Simulation summary

Experimentally, AgTlSe2 (P-31m) has a volume of 28.01 Å³/atom (diffraction). According to DFT-HSE06, chalcopyrite AgTlSe<sub>2</sub> (I-42d) has a V/N of 29.3 Å^3/atom.

According to r2SCAN+D4, BaSr2H3O3Br3 (R3) has a V/N of 20.2 Å^3/atom.

According to PET-OMat-S (machine-learned potential), LuB<sub>6</sub> (Pm-3m) has a V/N of 9.7 Å^3/atom.

According to PET-OMAD-S (machine-learned potential), Sr<sub>3</sub>AsCl<sub>3</sub> (Pm-3m) has a V/N of 31.2 Å^3/atom.